Computed values

Q: What does PBE+D3(BJ) give for a sheet of LiGaCl4 [C2/m] (2 layers)?
A: The CBM depth below vacuum is 4.54 eV.

Q: What does PBE+D3(BJ) give for a P dopant on a Se site in 1T-SSeSn (biaxial ε∥ = +0.75% on (0001), 16.7% P) (remark: doubtful)?
A: The total magnetization of the cell is 0.375 Bohr magnetons and the maximum atom-resolved spin moment is 0.084 Bohr magnetons.

Q: What does PBEsol+D3(BJ) give for the (110) surface of orthorhombic tridymite (O2Si) [C222_1, no. 20] (13.1 Å thick film) (remark: doubtful: it includes the strain energy of another functional's geometry)?
A: The surface energy γ is 1.90 J m⁻².
In experiments on O2Si (amorphous), the mean surface energy is 0.259 J/m² (296 K, surface enthalpy, dried precipitated silica gel, heat of solution calorimetry).

Q: What does EAM (force field) give for PdAg2 [C2/m]?
A: The cell volume per atom is 16.1 A^3/atom.

Q: What does PBEsol give for the PdSi2Ti(010) surface [Pmc2_1, no. 26] (14.3 Å thick film)?
A: The mean nearest-neighbour (NN) spacing is 2.426 angstrom, the film thickness t from the outermost nuclear positions is 13.57 angstrom and the shortest interatomic distance is 2.354 angstrom.

Task: estimate the LDA result for an Au dopant on a Pt site in CoFeNiPt [Pmmm, no. 47] (biaxial ε∥ = -1% on (001) ≡ {001}_tet, 12.5% Au).
Answer: density of states within about 0.4 eV of the Fermi energy 0.911 states/eV per atom, spin polarization near the Fermi level -45.44 %, total magnetization of the cell 43.81 Bohr magnetons and maximum atom-resolved spin moment 2.893 Bohr magnetons

Task: estimate the revPBE result for CoNiGeSi [P21] (remark: doubtful: it includes the strain energy of another functional's geometry).
Answer: formation energy per atom -0.25 eV atom⁻¹

Task: estimate the r2SCAN result for a vanadium dopant on a Si site in Li2O5Si2 [P2, no. 3] (1 out of 8).
Answer: total magnetization of the cell 1 Bohr magnetons and maximum atom-resolved spin moment 0.953 Bohr magnetons

Q: What does revPBE give for the (111) surface of Mn [Fm-3m] (6.1 Å film) (remark: doubtful: it includes the strain energy of another functional's geometry)?
A: The surface energy γ is 2.59 J m⁻².

Task: estimate the r2SCAN+rVV10 result for a neutral Se-on-S antisite (next to 3 V) in S2Se2VW [P3m1, no. 156] (24-atom supercell, elemental reference states) (remark: doubtful: it includes the strain energy of another functional's geometry).
Answer: ΔEf 0.53 eV

Task: estimate the PBEsol result for AsLuS4 [I4_1/amd, no. 141].
Answer: formation energy per atom -0.78 eV atom⁻¹

Task: estimate the PBE result for Cd2Hg2S3Se [Pmm2, no. 25].
Answer: Voigt–Reuss–Hill shear modulus 15.56 GPa, Young's modulus (Voigt–Reuss–Hill average) 42.26 GPa, Voigt-Reuss-Hill Poisson ratio ν_VRH 0.358, longitudinal sound speed in the polycrystalline material 3.408 km/s, isotropic aggregate VS 1.602 km/s and Debye temperature (elastic) 178.0 K

Task: estimate the HSE06 result for the Al5InSb6(10-10) surface [P31m, no. 157] (19.6 Å thick film).
Answer: CBM depth below vacuum 3.72 eV

Task: estimate the LDA result for the Al2CS(11-20) surface [R3m, no. 160] (6.9 Å thick film).
Answer: CBM depth below vacuum 4.01 eV

Q: What does r2SCAN give for Al3AsIn3P3Sb2 [Pmm2, no. 25]?
A: The cell volume per atom is 26.1 A^3/atom.

Task: estimate the HSE06@PBE result for the ordered AlP0.8As0.2(100) surface [I-4, no. 82] (13.1 Å thick film).
Answer: theoretical band gap 1.03 eV

Task: estimate the PBE result for the (110) surface of LiMgPdHg [F-43m] (9.2 Å film).
Answer: density of states within about 0.2 eV of the Fermi energy 0.454 states/eV per atom

Task: estimate the SevenNet-0 (machine-learned potential) result for Cl2INa3 [C2/c, no. 15].
Answer: cell volume per atom 27.0 A^3/atom

Task: estimate the PET-MAD-S 1.6 (machine-learned potential) result for Li9Al4 [P-1].
Answer: cell volume per atom 16.8 A^3/atom
In experiments on Li9Al4 (C2/m), the volume is 17.16 Å³/atom (298 K, diffraction).

Task: estimate the LDA result for the (11-20) surface of In4AlP3As2 [R3m] (8.2 Å film).
Answer: CBM depth below vacuum 4.22 eV

Q: What does PBEsol give for CdZnS2 [P3m1]?
A: The formation energy per atom is -0.68 eV atom⁻¹.

Task: estimate the MACE-MPA-0 (machine-learned potential) result for Mo2Si6W [Immm, no. 71].
Answer: cell volume per atom 13.6 A^3/atom

Q: What does PBE give for the D019 Co3Nb(10-10) surface (9.0 Å thick film)?
A: The surface energy γ is 2.78 J m⁻².

Task: estimate the r2SCAN result for the rutile F2Mg(001) surface (10.7 Å thick film) (remark: doubtful: it includes the strain energy of another functional's geometry).
Answer: surface energy γ 1.18 J m⁻²

Task: estimate the PBEsol result for the B4 MgSe(11-20) surface (6.3 Å thick film).
Answer: theoretical band gap 2.83 eV
Experimentally, bulk MgSe (zinc blende, F-43m) has a band gap of 4.05 eV (300 K).

Task: estimate the optB88-vdW result for HfO6PbSrZr [I-4, no. 82] (remark: doubtful).
Answer: average electron effective mass 0.49 m₀

Q: What does PBE+D3(BJ) give for a P dopant on a S site in MoS2Se2Ta [P-6m2, no. 187] (1 out of 8)?
A: The ΔE_sub is 2.13 eV.

Task: estimate the LDA result for the NW(10-10) surface [P6_3mc, no. 186] (7.5 Å thick film).
Answer: surface energy γ 1.78 J m⁻²

Q: What does MACE-MPA-0 (machine-learned potential) give for AgGaO2 [I-42d]?
A: The elastic constant C44 is 13.41 GPa and the Voigt-Reuss-Hill Poisson ratio ν_VRH is 0.431.

Task: estimate the PBEsol result for the AsIn3PSb(010) surface [Cm, no. 8] (8.7 Å thick film).
Answer: VBM depth below vacuum 4.90 eV

Task: estimate the LDA result for a sheet of BrINi [R3m, no. 160] (1L) (remark: doubtful).
Answer: CBM depth below vacuum 4.95 eV

Q: What does PBE give for a neutral Te-on-S antisite in Cd4SSeTe2 [R3m, no. 160] (32-atom supercell, elemental reference states) (remark: doubtful: it includes the strain energy of another functional's geometry)?
A: The ΔEf is 0.44 eV.